First-principles data

Within DFT-PBEsol, matlockite (PbFCl) [P4/nmm] (-4.5% uniaxial strain along [001]) is found to have a theoretical electronic band gap of 3.38 eV. In the lab, unstrained PbFCl (P4/nmm) shows an optical gap of 4.59 eV (single crystal, transmission edge).